TaTiC (Cm) (on the lattice of TaVC) was studied in r2SCAN+SOC, where its density of states within about 0.2 eV of the Fermi energy equals 0.642 states/eV per atom.
When LaNbO4 (C2/c) is measured, the volume is 13.95 Å³/atom (diffraction). Within r2SCAN+D3(BJ), tetragonal lanthanum niobate (I4_1/amd, #141) is found to have a V/N of 16.4 Å3/atom.
tetragonal Ca2CdSr (P4mm, #99) was studied in PET-OMat-S (machine-learned potential), where its GH equals 10.78 GPa, its modulus of elasticity (Hill average) equals 26.98 GPa, its C11 equals 32.81 GPa, its C12 equals 9.15 GPa, its C13 equals 14.55 GPa and its C33 equals 21.53 GPa.
Within HSE06+BSE, Li2BaTiO4 (I-42m) is found to have a binding energy Eb of the lowest-energy direct exciton of 1.613 eV, an energy of the first bright exciton of 4.934 eV and a 589 nm refractive index with excitonic contributions included of 1.981.
Sc5Ru (C2/m) was studied in PET-MAD-S 1.6 (machine-learned potential), where its GH equals 37.26 GPa, its modulus of elasticity (Hill average) equals 93.52 GPa, its isotropic Poisson ratio (VRH) equals 0.255, its longitudinal acoustic velocity (polycrystalline average) equals 5.273 km s⁻¹, its S-wave velocity of the polycrystalline material equals 3.025 km s⁻¹ and its θD^el equals 356.2 K.
tetragonal Ru3Sc2Ta (P4/mmm, #123) was studied in PET-MAD-S 1.6 (machine-learned potential), where its bulk modulus K equals 149 GPa.
tetragonal AlCuPt2 (P4/mmm, #123) was studied in r2SCAN meta-GGA, where its E_f equals -0.75 eV/atom.
tiemannite (mercury selenide) (-3% isotropic strain within the (111) plane) was studied in MS1, where its elastic strain energy equals 14.19 meV atom⁻¹ and its mean in-plane stress (negative in compression) equals -2.518 GPa.
As measured, unstrained LaGaO3 (orthorhombic perovskite, Pnma) has a band gap of 4.4 eV. Within DD-RSH-CAM, rhombohedral perovskite lanthanum gallate (-3% strain applied along the [0001] axis) is found to have a calculated minimum vertical band gap of 6.610 eV.
Within DFT (PBEsol), rhombohedral Ti3W4 (R3m, #160) is found to have a C33 of 341.9 GPa, a C44 of 71.82 GPa, an isotropic Poisson ratio (VRH) of 0.339, a longitudinal acoustic velocity (polycrystalline average) of 4.931 km s⁻¹, a S-wave velocity of the polycrystalline material of 2.435 km s⁻¹ and a θD^el of 325.3 K.
cubic AuNb6Pd (Pm-3, #200) was studied in HSE06 hybrid DFT (remark: doubtful: it includes the strain energy of another functional's geometry), where its E_f equals -0.16 eV/atom.
tetragonal Mg2Si2Sr (I4/mmm, #139) (cell parameters taken from BaMg2Si2) was studied in r2SCAN meta-GGA (remark: doubtful: two programs disagree under PBEsol), where its polarization-averaged intraband plasma energy equals 2.476 eV, its ρ0λ averaged over transport directions equals 43.09 10⁻¹⁶ Ω m² and its out-of-plane (c-axis) ρλ product equals 38.59 10⁻¹⁶ Ω m².